ScAuZn (Cmcm) was studied in PBE (remark: doubtful: it includes the strain energy of another functional's geometry), where its formation energy equals -0.62 eV/atom.
Within rSCAN, Cu2HgBr4 (I-42m) (remark: doubtful: it includes the strain energy of another functional's geometry) is found to have a formation energy of -0.55 eV/atom.
Al3B5P8 (P3m1) was studied in r2SCAN+D3(BJ), where its formation energy equals -0.01 eV/atom.
ErNi4P2 (P4_2/mnm) was studied in PBE, where its formation energy equals -0.84 eV/atom.
LiZnN (P-43m) was studied in PET-MAD-S 1.6 (machine-learned potential), where its formation energy equals -0.37 eV/atom. When LiZnN (F-43m) is measured, the formation enthalpy is -137 kJ/mol (powder, high-temperature oxide melt drop solution calorimetry).
4H-SiC (started as P63mc (form 2)) was studied in LDA (remark: doubtful: it includes the strain energy of another functional's geometry), where its formation energy equals -0.30 eV/atom. In experiments on it, the formation enthalpy is -66.6 kJ/mol, or -0.345 eV/atom (4H).
Eu2Mg7F18 (P-1) was studied in PBE+U, where its formation energy equals -3.88 eV/atom.
Within r2SCAN, Ga7P4As3 (Cm) (remark: doubtful: it includes the strain energy of another functional's geometry) is found to have a formation energy of -0.48 eV/atom.
Within PBE, TiSi4C4Sn (P3m1) is found to have a formation energy of 0.23 eV/atom.
Within PBE, Mn3SnP (R-3m) is found to have a formation energy of 0.03 eV/atom.
Ge2Ga2Te5 (P-3m1) was studied in MACE-MPA-0 (machine-learned potential) (remark: doubtful: it includes the strain energy of another functional's geometry), where its formation energy equals -0.17 eV/atom.
Within vdW-DF-C09, Sr2ZrNbO6 (Pmm2) (remark: doubtful: it includes the strain energy of another functional's geometry) is found to have a formation energy of -3.39 eV/atom.
ZrSiO4 (P21212) was studied in r2SCAN+rVV10 (remark: doubtful: it includes the strain energy of another functional's geometry), where its formation energy equals -3.19 eV/atom. As measured, ZrSiO4 (I41/amd) has a formation enthalpy of -2034 kJ/mol, or -3.514 eV per atom.
Within LDA, Ga3AlN4 (P3m1) (remark: doubtful: it includes the strain energy of another functional's geometry) is found to have a formation energy of -0.95 eV/atom.
GaAlO3 (Imma) was studied in SevenNet-0 (machine-learned potential), where its formation energy equals -2.35 eV/atom.
Within rev-vdW-DF2, MoReS4 (P-6m2) is found to have a formation energy of -0.74 eV/atom.
NbMoS4 (P-6m2) was studied in PBE+D3(BJ), where its formation energy equals -1.07 eV/atom.
Ta3NbC2N2 (P3m1) was studied in PBE, where its formation energy equals -0.37 eV/atom.
Pb5Si3C2 (Cm) was studied in PET-OMat-S (machine-learned potential), where its formation energy equals 0.47 eV/atom.
W2SeTe3 (P-3m1) was studied in LDA (remark: doubtful: it includes the strain energy of another functional's geometry), where its formation energy equals -0.19 eV/atom.
ErFe6Ga6 (Immm) was studied in PBE, where its formation energy equals -0.32 eV/atom.
Within PBEsol, HfZrSnSiO8 (Pmmm) is found to have a formation energy of -2.71 eV/atom.
Within MACE-MPA-0 (machine-learned potential), Cu2Cl3 (R-3c) is found to have a formation energy of -0.56 eV/atom.
Within PET-MAD-S 1.6 (machine-learned potential), TaNbC2 (P4/mmm) is found to have a formation energy of -0.72 eV/atom.